As measured, CuScO2 (R-3m) has a volume of 12.75 Å³/atom (diffraction).
Q: What does hybrid DFT (HSE06) give for delafossite copper scandium oxide (No. 166)?
A: The volume per atom is 12.8 Å³/atom.

Q: What does DFT-PBEsol give for Sn2Cd3SeTe4 (No. 8)?
A: The conduction-band effective mass is 0.67 m_0.

Q: What does DFT-PBEsol give for Ba2CoNiSb2 (No. 187)?
A: The vt (polycrystal) is 1.892 km/s and the Debye temperature ΘD from the average sound velocity is 210.2 K.

Q: What does AM05 give for Na2ReF6 (No. 164)?
A: The calculated energy band gap is 1.13 eV.

Task: estimate the r2SCAN+D3(BJ)-ATM result for Sc3Y2Al2N7 (No. 160).
Answer: orientationally averaged effective hole mass (harmonic average) 0.452 m_0

Task: estimate the mBEEF result for Ba2OsN2 (I4/mmm).
Answer: volume per atom 23.0 Å³/atom

Task: estimate the rVV10 result for W4S7Te (P3m1).
Answer: cell parameter a 3.257 Å, lattice parameter c 25.43 Å, ρ 7.728 g cm⁻³ and average distance from each atom to its closest neighbor 2.471 Å

Q: What does WC give for TlNbF8 (No. 38)?
A: The conduction-band effective mass is 0.48 m_0.

Q: What does PET-OMat-S (machine-learned potential) give for ordered PbS0.5Se0.5 (No. 31)?
A: The formation enthalpy is -0.55 eV per atom.

Q: What does DFT (r2SCAN) give for ordered Hf0.5Zr0.25Ti0.25N (No. 12) (uniaxial strain ε = +2% along [100])?
A: The cell parameter a is 10.70 Å, the lattice parameter b is 3.151 Å, the lattice parameter c is 5.470 Å, the ρ is 10.10 g cm⁻³, the average distance from each atom to its closest neighbor is 2.209 Å and the shortest center-to-vertex distance in the Zr coordination polyhedron is 2.270 Å.

Q: What does DFT (r2SCAN) give for BeAg2SnS4 (No. 121)?
A: The volume per atom is 21.1 Å³/atom.

Q: What does DFT (r2SCAN) give for BiNiO3 (R3c)?
A: The cell parameter a is 5.433 Å, the lattice parameter c is 13.22 Å, the ρ is 9.306 g cm⁻³ and the average distance from each atom to its closest neighbor is 2.020 Å.

Task: estimate the DFT-PBEsol result for ordered Zn0.8Hg0.2Se0.2Te0.8 (No. 1) ((001) biaxial strain, ε∥ = +2.4%, ε⊥ = 0).
Answer: conduction-band effective mass 0.05 m_0

Q: What does MACE-MPA-0 (machine-learned potential) give for Li8TiSnO8 (No. 38)?
A: The shear modulus (VRH average) is 42.21 GPa, the aggregate Young's modulus Y (VRH) is 107.9 GPa, the ν_VRH is 0.278, the isotropic aggregate VP is 6.742 km/s, the vt (polycrystal) is 3.738 km/s and the Debye temperature ΘD from the average sound velocity is 562.8 K.

Q: What does DFT-PBEsol give for Mo2RhNi8 (No. 12)?
A: The density of states N(E) averaged over approximately EF ± 0.4 eV is 1.057 states/eV per atom.

Task: estimate the DFT-PBEsol result for Mn3Co2 (No. 15).
Answer: density of states N(E) averaged over approximately EF ± 0.2 eV 1.350 states/eV per atom, shear modulus (VRH average) 166.7 GPa, aggregate Young's modulus Y (VRH) 424.0 GPa, ν_VRH 0.272, isotropic aggregate VP 7.554 km/s and vt (polycrystal) 4.230 km/s

Q: What does DFT (r2SCAN) give for Au2HgSiS2Se2 (No. 42) (remark: without LO-TO splitting)?
A: The maximum zone-center phonon frequency (no LO-TO splitting) is 468 cm⁻¹.

Q: What does hybrid DFT (HSE06) give for natrochalcite-type RbH3Cu2S2O10 (in the unit cell of KH3Cu2S2O10)?
A: The magnetization M is 0.11 Bohr magnetons per atom.

Q: What does MACE-MPA-0 (machine-learned potential) give for Ta4Mo3 (No. 12) (under biaxial strain of -1% in the (001) plane)?
A: The elastic strain energy is 4.492 meV atom⁻¹ and the average in-plane normal stress (+ tensile, − compressive) is -4.323 GPa.

Q: What does mBEEF give for LiCd2GaS4 (I-4) (+4.5% biaxial strain in the (001) plane)?
A: The orientationally averaged effective hole mass (harmonic average) is 0.601 m_0.

Task: estimate the SOGGA result for Zr2TaNi4Si4 (Imm2).
Answer: density of states N(E) averaged over approximately EF ± 0.4 eV 0.489 states/eV per atom

When Mg0.5Zn0.5O (alloy, P63mc) is measured, the band gap is 4.5 eV (film).
Task: estimate the DFT-PBEsol result for ordered Mg0.5Zn0.5O (No. 8) (under biaxial strain of +1.6% in the (001) plane).
Answer: calculated minimum vertical band gap 1.753 eV

Task: estimate the DFT (r2SCAN) result for Ir2InB (No. 63) (+1% axial strain along [010] at fixed cross-section) (remark: doubtful: the average over energy may be far from the value at the Fermi level itself, and can even change the other way).
Answer: density of states N(E) averaged over approximately EF ± 0.2 eV 0.295 states/eV per atom

Task: estimate the DFT (LDA) result for UCoGa (No. 189) ((0001) biaxial strain, ε∥ = +2.4%, ε⊥ = 0).
Answer: density of states N(E) averaged over approximately EF ± 0.2 eV 1.620 states/eV per atom, near-EF spin polarization 52.21 % and maximum spin magnetic moment on a single atom 1.047 Bohr magnetons

Task: estimate the GW (G₀W₀@r2SCAN) result for Ag7Zr6F31 (No. 148) (+1% axial strain along [11-20] at fixed cross-section).
Answer: calculated minimum vertical band gap 5.877 eV

Task: estimate the LDA (VWN) result for TmMn2Ge2 (No. 139).
Answer: magnetization M 0.75 Bohr magnetons per atom

Q: What does PET-OMat-S (machine-learned potential) give for Sr2Si3 (Cmcm) (+2.4% biaxial strain in the (001) plane)?
A: The elastic strain energy is 6.206 meV atom⁻¹ and the average in-plane normal stress (+ tensile, − compressive) is 1.651 GPa.

Q: What does HSE12s give for VAl4 (I4/m)?
A: The volume per atom is 14.9 Å³/atom.

Task: estimate the DFT-PBEsol result for Au2Ga (No. 194).
Answer: density of states N(E) averaged over approximately EF ± 0.2 eV 0.308 states/eV per atom

Task: estimate the r2SCAN0 result for CuGeF4 (No. 15) (at 6 gigapascals).
Answer: magnetization M 0.17 Bohr magnetons per atom

Q: What does hybrid DFT (HSE06) give for Be3HgS4 (No. 215)?
A: The volume per atom is 16.9 Å³/atom.

Q: What does mBEEF give for ZrTiN2 (Cm) (remark: doubtful: it includes the strain energy of another functional's geometry)?
A: The energy relative to the C2 ordering is -7.045 meV atom⁻¹.